{"formula": "CoInF3", "sg": "Pm-3m", "xc": "r2SCAN+U", "remark": "the magnetic order is undecided", "largest local moment [μ_B]": 2.65, "saturation magnetization [T]": 0.00}
{"formula": "CdFeF4", "sg": "P2/c", "xc": "r2SCAN+U", "largest local moment [μ_B]": 3.45, "saturation magnetization [T]": 0.00, "E(lowest non-FM order) − E(FM) [meV per magnetic atom]": -2.4}
{"formula": "CrNiP4", "sg": "P2_12_12", "xc": "DFT-r2SCAN", "largest local moment [μ_B]": 2.40, "saturation magnetization [T]": 0.33, "magnitude of the spin polarisation of the Fermi-level density of states [%]": 13, "E(lowest non-FM order) − E(FM) [meV per magnetic atom]": 27}
{"formula": "natisite-type lithium vanadyl silicate", "xc": "DFT-r2SCAN", "largest local moment [μ_B]": 0.70, "saturation magnetization [T]": 0.13, "E(lowest non-FM order) − E(FM) [meV per magnetic atom]": 0.0, "measured": "ordered moment 0.55 μB (powder, for V, 1.5 K, polarised neutron diffraction)"}
{"formula": "LaMn2Ir4Si2", "sg": "I4/mmm", "xc": "DFT-r2SCAN", "largest local moment [μ_B]": 3.77, "saturation magnetization [T]": 0.00, "magnitude of the spin polarisation of the Fermi-level density of states [%]": 0.0, "E(lowest non-FM order) − E(FM) [meV per magnetic atom]": -89.6}
{"formula": "FeCo", "sg": "P6_3/mmc", "xc": "DFT-PBE", "largest local moment [μ_B]": 2.48, "saturation magnetization [T]": 2.10, "magnitude of the spin polarisation of the Fermi-level density of states [%]": 73, "E(lowest non-FM order) − E(FM) [meV per magnetic atom]": 49, "measured": "FeCo (phase not stated): saturation magnetisation 2.45 T (nominal 50% Co binary alloy); FeCo (Pm-3m): ordered moment 2.8 μB (for Fe, ordered alloy, approximate, neutron diffraction and magnetization)"}
{"formula": "AgCrTiS4", "sg": "P2/m", "xc": "DFT-r2SCAN", "largest local moment [μ_B]": 2.71, "saturation magnetization [T]": 0.00, "E(lowest non-FM order) − E(FM) [meV per magnetic atom]": -14}
{"formula": "RbVCl3", "sg": "P6_3/mmc", "xc": "r2SCAN+U+rVV10", "largest local moment [μ_B]": 2.43, "saturation magnetization [T]": 0.00, "E(lowest non-FM order) − E(FM) [meV per magnetic atom]": -127, "measured": "ordered moment 2.31 μB (for V, neutron diffraction)"}
{"formula": "RbMnCl4", "sg": "R-3", "xc": "DFT-PBE", "largest local moment [μ_B]": 3.45, "saturation magnetization [T]": 0.26, "E(lowest non-FM order) − E(FM) [meV per magnetic atom]": 19}
{"formula": "NiFe2F8", "sg": "C2/m", "xc": "r2SCAN+U", "largest local moment [μ_B]": 4.03, "saturation magnetization [T]": 0.68, "E(lowest non-FM order) − E(FM) [meV per magnetic atom]": -45}
{"formula": "FeIn2F4", "sg": "I4/mmm", "xc": "r2SCAN+U", "largest local moment [μ_B]": 3.42, "saturation magnetization [T]": 0.00, "E(lowest non-FM order) − E(FM) [meV per magnetic atom]": -27}
{"formula": "manganese oxyhydroxide", "sg": "Pmn2_1", "xc": "r2SCAN+U", "largest local moment [μ_B]": 3.32, "saturation magnetization [T]": 0.00, "E(lowest non-FM order) − E(FM) [meV per magnetic atom]": -33}
{"formula": "K3Au2O4", "sg": "Cmcm", "xc": "DFT-r2SCAN", "largest local moment [μ_B]": 0.42, "saturation magnetization [T]": 0.00, "E(lowest non-FM order) − E(FM) [meV per magnetic atom]": -20}
{"formula": "Na2Fe3O6", "sg": "C2/m", "xc": "r2SCAN+U", "largest local moment [μ_B]": 3.95, "saturation magnetization [T]": 0.37, "E(lowest non-FM order) − E(FM) [meV per magnetic atom]": -6}
{"formula": "Ce3Fe2Al13", "sg": "P-4m2", "xc": "DFT-r2SCAN", "remark": "the magnetic order is undecided", "largest local moment [μ_B]": 1.94, "saturation magnetization [T]": 0.03, "magnitude of the spin polarisation of the Fermi-level density of states [%]": 38}
{"formula": "Ca2YI6", "sg": "P2/m", "xc": "r2SCAN+rVV10", "largest local moment [μ_B]": 0.43, "saturation magnetization [T]": 0.00, "E(lowest non-FM order) − E(FM) [meV per magnetic atom]": -12}
{"formula": "Na2CoN", "sg": "P4/mmm", "xc": "DFT-r2SCAN", "largest local moment [μ_B]": 1.37, "saturation magnetization [T]": 0.00, "E(lowest non-FM order) − E(FM) [meV per magnetic atom]": -325}
{"formula": "Rb2NaAg2O4", "sg": "Cmcm", "xc": "DFT-r2SCAN", "largest local moment [μ_B]": 0.37, "saturation magnetization [T]": 0.00, "E(lowest non-FM order) − E(FM) [meV per magnetic atom]": -29}
{"formula": "GdIr5B3", "sg": "Pm", "xc": "DFT-r2SCAN", "largest local moment [μ_B]": 7.09, "saturation magnetization [T]": 0.00, "magnitude of the spin polarisation of the Fermi-level density of states [%]": 0.0, "E(lowest non-FM order) − E(FM) [meV per magnetic atom]": 0.0}
{"formula": "NaZnMnI5", "sg": "R3", "xc": "DFT-r2SCAN", "largest local moment [μ_B]": 4.37, "saturation magnetization [T]": 0.00, "E(lowest non-FM order) − E(FM) [meV per magnetic atom]": -1}
{"formula": "titanium borate", "sg": "C2/c", "xc": "DFT-PBE", "largest local moment [μ_B]": 0.64, "saturation magnetization [T]": 0.00}
{"formula": "BaMn2O3", "sg": "Immm", "xc": "DFT-r2SCAN", "largest local moment [μ_B]": 3.91, "saturation magnetization [T]": 0.00, "E(lowest non-FM order) − E(FM) [meV per magnetic atom]": -130, "measured": "ordered moment 4.7 μB (for Mn, roughly, at 3 K, by neutron diffraction, on a powder)"}
{"formula": "Mn2GeO6", "sg": "P4_2/mnm", "xc": "DFT-r2SCAN", "largest local moment [μ_B]": 2.43, "saturation magnetization [T]": 0.00, "E(lowest non-FM order) − E(FM) [meV per magnetic atom]": -36}
{"formula": "Mn2PtAg5B2", "sg": "Pmmn", "xc": "DFT-r2SCAN", "remark": "the magnetic order is undecided", "largest local moment [μ_B]": 2.93, "saturation magnetization [T]": 0.45, "magnitude of the spin polarisation of the Fermi-level density of states [%]": 10, "E(lowest non-FM order) − E(FM) [meV per magnetic atom]": 0.0}
{"formula": "V3SBr7", "sg": "P3m1", "xc": "r2SCAN+U+rVV10", "largest local moment [μ_B]": 1.80, "saturation magnetization [T]": 0.25, "E(lowest non-FM order) − E(FM) [meV per magnetic atom]": 1}
{"formula": "Li2Co2(SO4)3", "sg": "Fmm2", "xc": "r2SCAN+U", "largest local moment [μ_B]": 2.62, "saturation magnetization [T]": 0.00, "E(lowest non-FM order) − E(FM) [meV per magnetic atom]": -4}
{"formula": "Cs2NiO3", "sg": "C2/c", "xc": "r2SCAN+U", "largest local moment [μ_B]": 1.21, "saturation magnetization [T]": 0.20}
{"formula": "ThIr3Si2", "sg": "Imma", "xc": "DFT-r2SCAN", "largest local moment [μ_B]": 0.12, "saturation magnetization [T]": 0.03, "magnitude of the spin polarisation of the Fermi-level density of states [%]": 26, "E(lowest non-FM order) − E(FM) [meV per magnetic atom]": 11}
{"formula": "Ni9H", "sg": "I4/mmm", "xc": "DFT-r2SCAN", "remark": "the magnetic order is undecided", "largest local moment [μ_B]": 0.84, "saturation magnetization [T]": 0.74, "magnitude of the spin polarisation of the Fermi-level density of states [%]": 76, "E(lowest non-FM order) − E(FM) [meV per magnetic atom]": 2}
{"formula": "FeCrO3", "sg": "R3c", "xc": "r2SCAN+U", "largest local moment [μ_B]": 3.89, "saturation magnetization [T]": 0.00, "E(lowest non-FM order) − E(FM) [meV per magnetic atom]": -140}
{"formula": "RbGd3N2F4", "sg": "P-3m1", "xc": "r2SCAN+rVV10", "largest local moment [μ_B]": 6.94, "saturation magnetization [T]": 0.00, "E(lowest non-FM order) − E(FM) [meV per magnetic atom]": -2}
{"formula": "stannite Cu2MnSnSe4", "sg": "I-42m", "xc": "DFT-r2SCAN", "largest local moment [μ_B]": 4.26, "saturation magnetization [T]": 0.00, "E(lowest non-FM order) − E(FM) [meV per magnetic atom]": -13}